r²SCAN predicts that Sr2ZrPbO6 (R3, #146) (remark: doubtful) has a cell volume per atom of 14.3 Å³/atom.
When unstrained TiPd (Pm-3m) is measured, the volume is 16.08 Å³/atom (diffraction). GGA-PBEsol gives B19 TiPd (Pmma) (+1% uniaxial strain along [001]) a cell volume per atom of 15.2 Å³/atom.
r²SCAN predicts that Ti3NbCo4 (R-3m, #166) (remark: doubtful) has a cell volume per atom of 13.7 Å³/atom.
GGA-PBEsol predicts that perovskite YScO3 (ε_[100] = +1%, uniaxial) has a cell volume per atom of 12.1 Å³/atom.